First-principles data

intermetallic YPt₅ in Cm | rVV10 (remark: doubtful: it includes the strain energy of another functional's geometry) | energy of formation: -0.57 eV per atom
Ca3SiO in Pnma | MACE-MPA-0 (machine-learned potential) | volume: 21.5 Å³ per atom [experimental value: volume 20.98 Å³/atom (diffraction)]